Computed values

CoFe7 (space group Fm-3m) was studied in r2SCAN, where its volume equals 11.9 Å³ per atom. Within MACE-MPA-0 (machine-learned potential), Ca3NiTiO6 (space group R-3c) is found to have a volume of 12.2 Å³ per atom. MgNi2Te3 (space group P6322) (-1.6% biaxial strain in the (0001) plane) was studied in r2SCAN, where its volume equals 20.7 Å³ per atom. Experimentally, LuPO4 (I41/amd) has a volume of 11.40 Å³/atom (diffraction). Within PBEsol, LuPO4 (space group No. 125) is found to have a volume of 10.4 Å³ per atom. Within PET-OMat-S+D3(BJ) (machine-learned potential), BiTe2I4 (space group No. 2) is found to have a volume of 41.7 Å³ per atom. Within PET-MAD-S 1.6 (machine-learned potential), Ti3MoSi4 (space group Pmmm) (+1.5% biaxial strain in the (001) plane) is found to have a volume of 14.7 Å³ per atom. Within PBEsol, Ta2OsIr2NiZn2 (space group No. 21) (at p = 15 GPa) is found to have a volume of 13.6 Å³ per atom. Rh2CoNiAl4 (space group No. 166) was studied in HSE06, where its volume equals 12.4 Å³ per atom. PdPt3Se8 (space group No. 148) (biaxially strained by +0.8% in the (0001) plane) was studied in r2SCAN, where its volume equals 19.9 Å³ per atom. Within OFR2, LaAgPb (space group No. 186) is found to have a volume of 26.6 Å³ per atom. Experimentally, unstrained MgCu2SiSe4 (Pmn21) has a volume of 21.98 Å³/atom (293 K, diffraction). MgCu2SiSe4 (space group Pmn21) (-1% uniaxial strain along [010]) was studied in PBEsol, where its volume equals 21.6 Å³ per atom. C8H9NSe (space group No. 2) (biaxially strained by +0.75% in the (001) plane) was studied in rVV10, where its volume equals 10.3 Å³ per atom. As measured, V3Au (Pm-3m) has a volume of 15.57 Å³/atom (diffraction). A15 V3Au was studied in PBEsol, where its volume equals 13.9 Å³ per atom. TiCu5 (space group No. 216) (+1.5% strain applied along the [110] axis) was studied in HISS, where its volume equals 12.8 Å³ per atom. Within rev-vdW-DF2, Hf2SnSSe5 (space group No. 156) (biaxially strained by +2% in the (0001) plane) is found to have a volume of 25.7 Å³ per atom. Within HSE06, MgGa2Se3Te (space group C2) is found to have a volume of 27.4 Å³ per atom.